Calculated properties

| Compound | Space group | Case | measured | Method | Remark | Result |
|---|---|---|---|---|---|---|
| Y$_2$CuGe$_6$ | Amm2, orthorhombic | uniaxial strain ∥ [010]: -2% | Y2CuGe6 (Amm2): a = 4.107, b = 3.995, c = 20.937 Å (polycrystal, powder X-ray diffraction, on the paper's own axes) | r²SCAN | - | lattice constant a 4.113 Å; lattice constant b 3.924 Å; lattice constant c 21.42 Å; density 6.506 g/cm³; mean distance to the nearest neighbour 2.538 Å; shortest distance from Ge to its first shell of neighbours 2.312 Å |
| C$_{15}$H$_7$Cl$_2$N$_4$O$_2$ | P2$_1$/c, monoclinic | at 2 GPa | - | r²SCAN+D4 | - | mean electron effective mass 0.74 m_e |
| 9R-barium ruthenium trioxide | - | uniaxial strain ∥ [1$\bar{1}$00]: +1.5% | unstrained BaRuO3 (R-3m): volume 13.78 Å³/atom (diffraction) | SevenNet-l3i5 (machine-learned potential) | - | volume 14 Å³/atom |
| AgCu$_5$ | R32, rhombohedral | - | - | OFR2 | - | density of states within about 0.2 eV of the Fermi level 0.328 states/eV per atom |
| YCoIn$_5$ | P4/mmm, tetragonal | uniaxial strain ∥ [001]: +2.4% | - | WC | - | density of states within about 0.2 eV of the Fermi level 0.393 states/eV per atom |
| Co$_7$Ag | Fm$\bar{3}$m, cubic | - | - | BEEF-vdW | - | formation energy 0.2 eV/atom |
| V3GaC | Pm-3m | on the lattice of Ti3GaC | - | HSE | - | net magnetic moment 1.1 μB/atom |
| YAgAl | P6$_3$/mmc, hexagonal | - | - | BEEF-vdW | doubtful: the average over energy may be far from the value at the Fermi level itself, and can even change the other way | density of states within about 0.2 eV of the Fermi level 0.698 states/eV per atom |